According to DFT-r2SCAN, a P dopant on a C site in TaMoCN (#164) (1 in 8) has an average DOS within approximately ±0.4 eV of the Fermi level of 0.322 states/eV per atom.
According to DFT-HSE06, the (100) surface of BaZnO2 (Pna21) (6.3 Å film) has a calculated E$_g$^dir of 3.219 eV.
According to DFT-PBEsol, the (10-10) surface plane of V$_2$Ru (#164) (10.9 Å film) has a γ$_{surf}$ of 3.33 J m⁻².
At the DFT-PBEsol level, a neutral vacancy on the Co sublattice (next to 6 Co, 7 Ga and 1 Ge) in Co$_6$Ga$_5$Ge (#65) (36-atom cell) shows an average DOS within approximately ±0.4 eV of the Fermi level of 0.587 states/eV per atom, a spin polarization P close to the Fermi level of 4.23 %, a net spin magnetisation per cell of 1.571 Bohr magnetons and a maximum atom-resolved spin moment of 0.427 Bohr magnetons.
At the WC level, MgIrLiZn (#22) shows a calculated E$_g$ of 0.00 eV.
According to DFT-HSE06, a nanosheet of SrGe$_2$P$_2$ (#166) (1 layer) has a calculated E$_g$ of 1.22 eV.
At the DFT-PBEsol level, CrTa$_2$NbC$_4$ (#160) shows an average DOS within approximately ±0.4 eV of the Fermi level of 0.434 states/eV per atom, a spin polarization P close to the Fermi level of 18.32 % and a maximum atom-resolved spin moment of 1.561 Bohr magnetons.
According to DFT-r2SCAN, Y$_6$SiTe$_3$Se$_2$ (#12) has an a-axis length of 7.274 angstrom, a unit cell dimension b of 12.59 angstrom, a c-axis lattice parameter of 7.457 angstrom, a crystal density of 5.667 g cm⁻³, an avg. NN distance r$_{NN}$ of 2.887 angstrom and an average distance between Si and its 6 nearest neighbours of 2.787 angstrom.
At the DFT-r2SCAN level, Re substituting for Fe in FeSn2 (I4/mcm) (1 in 8) (remark: not the ground state) shows an average DOS within approximately ±0.4 eV of the Fermi level of 0.460 states/eV per atom, a spin polarization P close to the Fermi level of -19.53 %, a net spin magnetisation per cell of 14.95 Bohr magnetons and a maximum atom-resolved spin moment of 2.564 Bohr magnetons.
At the DFT-r2SCAN level, the (010) surface of Cs2SrPb2Se4 (C2/m) (8.6 Å film) shows an electron affinity (EA) of 2.24 eV.
At the DFT-r2SCAN level, the (10-10) surface plane of FePt$_3$ (#194) (9.5 Å film) shows an avg. NN distance r$_{NN}$ of 2.658 angstrom, a film thickness (nucleus to nucleus) of 7.616 angstrom and a separation of the closest pair of atoms of 2.610 angstrom.
According to DFT-PBEsol, a Na dopant on a Cr site in cubic Laves phase TaCr$_2$ (1 in 16) has an average DOS within approximately ±0.4 eV of the Fermi level of 0.827 states/eV per atom.
At the DFT-HSE06 level, a neutral Cu vacancy in CuGaCl2I2 (P1) (36-atom cell) (remark: doubtful) shows a net spin magnetisation per cell of 1 Bohr magnetons.
According to DFT-HSE06, Na3LiCa4Tl4Sn4 (P-43m) has a direction-averaged hole mass m$_h$ (harmonic mean) of 0.100 m₀.
According to DFT (LDA), the (010) surface plane of CaCuIn$_2$ (#63) (10.6 Å film) has an average DOS within approximately ±0.2 eV of the Fermi level of 0.357 states/eV per atom.
According to DFT-PBEsol, In$_3$Al$_2$P$_4$As (#5) has a direction-averaged hole mass m$_h$ (harmonic mean) of 0.212 m₀, a Voigt–Reuss–Hill shear modulus of 36.11 GPa, an isotropic Young's modulus in the Voigt–Reuss–Hill (VRH) scheme of 92.80 GPa, a Poisson's ratio (Voigt–Reuss–Hill average) of 0.285 and an empirically predicted hardness H$_V$ of 5.453 GPa.
According to TASK, a neutral vacancy on the Ca sublattice in portlandite CaH$_2$O$_2$ (45-atom cell) has a net spin magnetisation per cell of 2 Bohr magnetons and a maximum atom-resolved spin moment of 0.203 Bohr magnetons.
At the DFT-PBEsol level, a neutral vacancy on the Ge sublattice (site 1 of 2) in LaYFe$_2$CGe$_2$ (#8) (28-atom cell, from the pure elements) shows a formation energy of 3.64 eV.
In the lab, CuGeO3 (Pmma) shows a band gap of 3.5 eV (orthorhombic chain germanate, optical absorption). According to B3LYP, orthorhombic CuGeO3 (Pmma) (remark: not the ground state) has a calculated widest band gap in the vicinity of the Fermi level of 3.280 eV, a calculated ε(lowest unoccupied) − ε(highest occupied) of 3.280 eV and a maximum atom-resolved spin moment of 0.749 Bohr magnetons.
At the r2SCAN+D3(BJ)-ATM level, a C dopant on a N site (site 2 of 3) in α-P$_3$N$_5$ (#15) (1 in 20) shows a substitution energy E$_{sub}$ of 3.67 eV.
At the DFT-PBEsol level, the (110) surface of TiW3 (Fm-3m) (6.7 Å film) shows a calculated E$_g$ of 0.00 eV.
At the BLYP level, Rb2NaP (P63/mmc) (remark: without LO-TO splitting) shows a highest-frequency Γ mode without LO–TO splitting of 159 cm⁻¹.
According to DFT-r2SCAN, Si$_3$GeC$_4$ (#38) has a direction-averaged hole mass m$_h$ (harmonic mean) of 0.779 m₀, a Voigt–Reuss–Hill shear modulus of 152.4 GPa, an isotropic Young's modulus in the Voigt–Reuss–Hill (VRH) scheme of 365.7 GPa, a ΔH$_{mix}$ relative to SiC (P42/mnm) and GeC (P42/mnm) of 10.94 meV atom⁻¹, a Poisson's ratio (Voigt–Reuss–Hill average) of 0.200 and an empirically predicted hardness H$_V$ of 23.01 GPa.
At the r2SCAN+SOC level, the (10-10) surface plane of ScHf$_2$N$_3$ (#164) (5.5 Å film) shows a work function Φ of 4.23 eV.
According to DD-r2SCANH, Be$_3$HgTeS$_3$ (#160) has a calculated E$_g$ of 2.16 eV.
At the r2SCAN+D4 level, CdZn$_2$S$_3$ (#160) shows a calculated E$_g$ of 2.06 eV.
According to DFT-r2SCAN, a neutral Co vacancy (14-fold site) in FeCo4Ga3 (P4/mmm) (32-atom cell, from the pure elements) (remark: doubtful) has a formation energy of 0.94 eV.
At the DFT-r2SCAN level, the (100) surface plane of Sc$_2$CoAl$_4$Ge$_2$ (#139) (6.0 Å film) shows a γ$_{surf}$ of 1.52 J m⁻².
At the DFT-PBEsol level, the (010) surface plane of La$_2$ZnRhO$_6$ (#14) (8.5 Å film) shows a γ$_{surf}$ of 1.28 J m⁻².
At the DFT-HSE06 level, Hf$_2$TiSi$_2$ (#12) shows an E$_{form}$ of -0.75 eV per atom.
According to DFT-HSE06, the (100) surface plane of Hg$_5$S$_2$Te$_3$ (#119) (6.7 Å film) (remark: doubtful: the cell's symmetry or starting geometry may have kept it from a lower structure) has an E$_{vac}$ − E$_{VBM}$ of 5.33 eV.
According to DFT-HSE06, the (010) surface plane of Hf$_2$Co$_4$Ga$_3$ (#12) (8.6 Å film) (remark: doubtful) has a work function Φ of 4.20 eV.